First-principles data

1. YAuSi (space group P6_3/mmc): DFT-HSE06 bulk modulus K 105 GPa
2. Ni6PdCo (space group P4/mmm): MACE-MPA-0 (machine-learned potential) bulk modulus K 205 GPa
3. Fe2OsB3 (space group R32): DFT-r2SCAN bulk modulus K 321 GPa
4. SrPdIn (space group P-62m): DFT-r2SCAN bulk modulus K 58 GPa
5. TaW6Ru (space group P4/mmm): DFT-HSE06 bulk modulus K 314 GPa
6. Ba4Al6O12Te (space group I-43m): DFT-PBEsol bulk modulus K 86 GPa
7. AgSnSb (space group F-43m): DFT-r2SCAN bulk modulus K 63 GPa
8. MnSi (space group Pm-3m): DFT-r2SCAN (remark: doubtful) bulk modulus K 257 GPa; vs lab value: MnSi (P213): bulk modulus 164 GPa
9. Ti6Sc2N (space group P-3m1): DFT-PBEsol bulk modulus K 103 GPa
10. vanadium digermanide (VGe2) (space group I4/mmm): DFT (LDA) bulk modulus K 149 GPa
11. MnRhAgSn (space group F-43m): DFT-r2SCAN bulk modulus K 134 GPa
12. Mg2ZnAl (space group Amm2): PET-OMat-S (machine-learned potential) bulk modulus K 49 GPa
13. MnCdZn2 (space group I4/mmm): DFT-PBEsol bulk modulus K 92 GPa
14. La2LuSn2 (space group Immm), fixed La2ScSn2 cell: DFT-r2SCAN bulk modulus K 65 GPa
15. MgIrRuFeC (space group Pmmm): DFT-PBEsol (remark: not the ground state) bulk modulus K 214 GPa
16. In3Ga5P5As3 (space group Pmm2): MACE-MPA-0 (machine-learned potential) bulk modulus K 69 GPa